DFT results

AlMnRu₆ [#123] by PET-OMat-S (machine-learned potential) → volume 14 Å³/atom
BrCsI₂Pb [#47], starting from the P21/m structure by PBEsol → volume 44 Å³/atom [lab value: BrCsI2Pb (P21/m): volume 48.16 Å³/atom (295 K, diffraction)]
CuZr [#8], under biaxial strain of +1.5% in the (001) plane by MACE-MPA-0 (machine-learned potential) → volume 18 Å³/atom
LiCrGe3O8 [Pc] by PBE+U → volume 14 Å³/atom
ZrSnSSe3 [P3m1], -2.4% biaxial strain in the (0001) plane by SevenNet-l3i5+D3(BJ) (machine-learned potential) → volume 24 Å³/atom
8H-CSi, initial space group P63mc, form 1 by PBEsol → volume 10 Å³/atom [lab value: volume 10.34 Å³/atom (8-layer polytype, diffraction)]
MoC [P3m1], +1.5% biaxial strain in the (0001) plane by PET-OMat-S (machine-learned potential) → volume 12 Å³/atom
rock-salt FNa [#225] by PET-OMAD-S (machine-learned potential) → volume 13 Å³/atom [lab value: volume 12.49 Å³/atom (341 K, diffraction)]
Al₄S₂SeTe [#156], [112̄0] axis strained uniaxially by +2% by MACE-MPA-0+D3(BJ) (machine-learned potential) → volume 25 Å³/atom
Ag₂Ga [#189] by PBEsol → volume 16 Å³/atom
Al₆As₃N₂Sb [#156] by PBEsol+D3 → volume 19 Å³/atom
BaCl₆Cs₂Pb [#123] by PET-OMAD-S (machine-learned potential) → volume 39 Å³/atom